According to EAM (force field), Ta5Mo (space group P-3m1, #164) (remark: without LO-TO splitting) has a top zone-centre optical mode of 190 cm-1. According to DFT-PBEsol, Ti2PtAgAl2 (space group P-6m2, #187) has a min. optical phonon freq. at Γ (imag. as negative) of 79.04 cm-1. According to DFT (LDA), AuAlS2 (space group I-42d, #122) has a formation energy from the elements of -0.69 eV atom⁻¹. According to PBEsol+DMFT, CuAgS4O10 (space group P-1, #2) has a largest paramagnetic-state d-shell local moment at long times of 0.540 Bohr magnetons and a largest instantaneous d-shell magnetic moment of 0.895 Bohr magnetons. At the DFT-PBEsol level, In2AlAsSb2 (space group P3m1, #156) (remark: without LO-TO splitting) shows a top zone-centre optical mode of 335 cm-1. At the HISS level, Cd3SSe2 (space group Cmc2_1, #36) shows a theoretical minimum direct band gap of 2.238 eV. At the DFT-PBEsol level, ZrPt (space group Pmma) (remark: without LO-TO splitting) shows a top zone-centre optical mode of 198 cm-1. At the DFT-PBEsol level, CsLi2SbBr6 (space group R-3, #148) shows a low-frequency dielectric constant of 9.5. According to r²SCAN+SOC, TaCr2 (space group Fd-3m, #227) has an atomic volume of 13.6 Å3/atom. In experiments on TaCr2 (P63/mmc), the volume is 14.11 Å³/atom (diffraction). According to PET-OMat-S (machine-learned potential), Ir4Co (space group R-3m) has a second-order elastic constant C44 of 162.9 GPa, a Poisson's ratio (Hill) of 0.237, a vL (polycrystal) of 5.254 km s⁻¹, an aggregate shear-wave velocity VS of 3.084 km s⁻¹ and a θD from the mean sound velocity of 423.3 K. According to SevenNet-0 (machine-learned potential), Ag2FeBr4 (space group Cmmm) has a formation energy from the elements of -0.44 eV atom⁻¹. At the CAM-B3LYP level, Hg2Zn4S5Se (space group R3m, #160) (remark: without LO-TO splitting) shows a top zone-centre optical mode of 343 cm-1. According to DFT-r2SCAN, GeSi10C (space group P3m1) (+0.75% biaxial strain in the (11-20) plane) has a cell length c of 18.59 angstrom, a calculated density of 2.672 g/cm^3, an average nearest-neighbor distance of 2.251 angstrom, a minimum first-shell coordination distance d_min of C of 1.917 angstrom, a maximum distance from C to its first-shell neighbors of 1.917 angstrom and a strain component in the direction normal to (11-20) of -0.479 %. At the GAM level, RbNbCl6 (space group R-3, #148) (under 8 GPa) shows an atomic volume of 22.4 Å3/atom. At the PBEsol+D3(BJ) level, Ag2SnGeTe4 (space group Fmm2, #42) shows an electronic density of states near the Fermi level (within about 0.2 eV) of 0.115 states/eV per atom. At the MACE-MPA-0 (machine-learned potential) level, BAl4As5 (space group I-4, #82) shows a Voigt–Reuss–Hill shear modulus of 35.51 GPa, a Hill Young's modulus EH of 93.02 GPa, a second-order elastic constant C11 of 119.1 GPa, a second-order elastic constant C12 of 56.30 GPa, a second-order elastic constant C13 of 66.18 GPa and a second-order elastic constant C33 of 119.1 GPa. At the HSE12s level, WCo3Al2 (space group P4/mmm, #123) shows a theoretical band gap of 0.00 eV. According to DFT-HSE06, MgZn3S3Te (space group P3m1, #156) has an electron band mass of 0.20 m_0. According to TPSS, SiGe (space group P-3m1, #164) (under biaxial strain of -1.5% in the (0001) plane) has an atomic volume of 20.6 Å3/atom. According to DFT-HSE06, K2PbBr4 (space group C2/m, #12) has a theoretical minimum direct band gap of 3.854 eV. At the SOGGA11 level, RhPdAs (space group P4/nmm) shows a min. optical phonon freq. at Γ (imag. as negative) of 45.06 cm-1. At the DFT-HSE06 level, GaPSSe3 (space group P1, #1) (+1.5% (001) biaxial strain, out-of-plane dimension fixed) shows a theoretical minimum direct band gap of 2.974 eV. At the GW (G0W0@HSE06) level, GaBP2 (space group P-4m2, #115) (+1.6% axial strain in the [100] direction) shows a theoretical minimum direct band gap of 1.593 eV. At the RPA@r²SCAN level, LiBSnO4 (space group I-4, #82) shows a formation energy from the elements of -2.18 eV atom⁻¹. According to rVV10, GeSi8C (space group R3m, #160) (under 16 GPa) has an electronic density of states near the Fermi level (within about 0.2 eV) of 0.085 states/eV per atom. At the r²SCAN+SOC level, La2Lu4CuAg (space group I4mm) shows an electronic density of states near the Fermi level (within about 0.4 eV) of 1.252 states/eV per atom and a formation energy referenced to the P4mm phases of LaLu2Cu and LaLu2Ag of 11.08 meV per atom. According to DFT-r2SCAN, LiMg3Ge8 (space group R-3m) has an electronic density of states near the Fermi level (within about 0.4 eV) of 0.132 states/eV per atom. At the DFT (LDA) level, nickel monoboride (NiB) (space group Cmcm, #63) (shear strain of +4.5% between the [010] and [100] directions) shows an electronic density of states near the Fermi level (within about 0.2 eV) of 0.280 states/eV per atom, a Fermi velocity averaged over the Fermi surface of 4.649 10⁵ m/s, an energy difference ΔE with respect to the unstrained lattice of 7.069 meV per atom and a τ of 6.574 GPa. According to HSE12s, HfNb3PtIn (space group P1) has an atomic volume of 18.3 Å3/atom. According to DFT-HSE06, GeSi3 (space group R3m, #160) (under biaxial strain of +1.6% in the (0001) plane) has a theoretical band gap of 1.04 eV. At the DFT-PBEsol level, ZnGeO3 (space group Amm2) (+3% uniaxial strain along [010], other dimensions held) shows an energy difference ΔE with respect to the unstrained lattice of 8.690 meV per atom and a uniaxial stress (tension positive) of 7.052 GPa. According to DFT-HSE06, NbCo2Cu (space group Fm-3m, #225) has an atomic volume of 12.1 Å3/atom.